Calculated properties

We ran DFT-r2SCAN on ZrCuAl2 [R-3m, rhombohedral] and found that its formation energy per atom is -0.52 eV/atom.

When SrZnO2 (strontium zincate) [Pnma, orthorhombic] is calculated with DFT-HSE06, the calculated bandgap energy is 3.90 eV. Experiment gives SrZnO2 (Pnma) a band gap of 3.95 eV (nanostructure, optical absorption edge).

We ran DFT-r2SCAN on Cs2OsO4 [P-62m, hexagonal] and found that its largest local moment is 0.62 μB, its spontaneous magnetization is 0.00 T and its magnetic energy difference ΔE = E_other − E_FM (lowest-energy other order) is -189 meV per magnetic atom.

When pre-perovskite lead(II) titanate [I4/m, tetragonal] is calculated with DFT-HSE06, the calculated bandgap energy is 3.51 eV.